Calculated properties

## norsethite-type BaFe(CO3)2 (space group R-3m)
r²SCAN results
mean atomic volume: 12.4 Å³/atom

## CsTlOF2 (space group C2/m)
HSE results
computed band-gap energy: 4.34 eV

## CaPtAl (space group Pnma), no spin
r²SCAN results
mean atomic volume: 19.9 Å³/atom
experiment: CaPtAl (Pnma): volume 19.82 Å³/atom (293 K, diffraction)

## Ba4O3F2 (space group C2/m)
G0W0 from r2SCAN results
min. Eg^dir (G0W0, r2SCAN start): 5.05 eV
energy of the minimum direct gap above Eg in r²SCAN-based G₀W₀: 0.25 eV

## Mn3Fe2SiO8 (space group R3m)
r2SCAN+U results
magnetic moment per atom: 1.07 Bohr magnetons per atom

## CuNiF6 (space group R32)
r2SCAN+U results
largest site-resolved magnetic moment: 1.51 μB
saturation magnetic polarisation Js: 0.13 T
ferromagnetic stabilization energy relative to the lowest competing magnetic order: -56 meV per magnetic atom

## TiFe2Zn (space group Fm-3m)
r²SCAN results
ΔEf: -0.03 eV/atom

## Sr2NbO4 (space group I4/mmm)
r²SCAN results
largest site-resolved magnetic moment: 0.30 μB
saturation magnetic polarisation Js: 0.00 T
abs((N_↑ − N_↓)/(N_↑ + N_↓)) at EF: 0.0 %
ferromagnetic stabilization energy relative to the lowest competing magnetic order: -5 meV per magnetic atom

## FeSbO4 (space group Cmmm)
r2SCAN+rVV10 results
mean atomic volume: 11.0 Å³/atom

## TiNiAs (space group P4/nmm)
r²SCAN results
shear elastic modulus: 70 GPa
tensile modulus: 184 GPa

## CdNi2O3 (space group P-3m1)
r2SCAN+U results
ΔEf: -1.21 eV/atom

## CaGaGeH (space group P3m1)
GGA-PBE results
computed Eg^dir: 0.81 eV